Simulation summary

We ran PET-OMat-S+D3(BJ) (machine-learned potential) on monoclinic YClBr2 (C2/m) and found that its atomic volume is 33.4 Å³ per atom.
We ran PET-MAD-S 1.6 (machine-learned potential) on CsTlTe (P3m1) and found that its atomic volume is 46.0 Å³ per atom.
When tetragonal Ni2Re3Mn3Y4Si8 (I-42m) is calculated with DFT-PBEsol, the atomic volume is 15.7 Å³ per atom.
We ran SevenNet-0 (machine-learned potential) on beta-cristobalite-type germanium oxide (I-42d) and found that its atomic volume is 16.7 Å³ per atom. When GeO2 (P42/mnm) is measured, the volume is 9.26 Å³/atom (diffraction).
When orthorhombic Ti5Si (Cmmm) is calculated with r²SCAN+D3(BJ)-ATM+SOC, the atomic volume is 15.9 Å³ per atom.
We ran DFT-HSE06 on Ti2WAl9 (Fmmm) and found that its atomic volume is 15.3 Å³ per atom.
When tetragonal Ni2TiZrGe2 (P-4m2) is calculated with MACE-MPA-0+D3(BJ) (machine-learned potential), the atomic volume is 15.6 Å³ per atom.
When tetragonal Pb2Pd (I4/mcm) is calculated with DFT-r2SCAN, the atomic volume is 23.6 Å³ per atom. Experimentally, it has a volume of 22.95 Å³/atom (diffraction).
When orthorhombic NiHf3Ge2 (Pnma) is calculated with PET-OMat-S (machine-learned potential), the atomic volume is 17.9 Å³ per atom.
When tetragonal NiMg5 (P4/mmm) is calculated with r²SCAN+rVV10, the atomic volume is 19.2 Å³ per atom.
When ilmenite-type magnesium metastannate is calculated with DFT-HSE06, the atomic volume is 11.3 Å³ per atom.
We ran DFT-r2SCAN on orthorhombic Pd2MoGe3 (Pmc21) and found that its atomic volume is 15.8 Å³ per atom.
We ran rVV10 on Mo3WSe6S2 (Cm) and found that its atomic volume is 20.7 Å³ per atom.
When rhombohedral AlCu2Ba (R-3m) is calculated with DFT-r2SCAN, the atomic volume is 23.0 Å³ per atom.
We ran SevenNet-0 (machine-learned potential) on LaYMg2Cd4 (P4/mmm) and found that its atomic volume is 24.9 Å³ per atom.
We ran DFT-r2SCAN on tetragonal Mn2NbTa3 (P4/mmm) and found that its atomic volume is 15.5 Å³ per atom.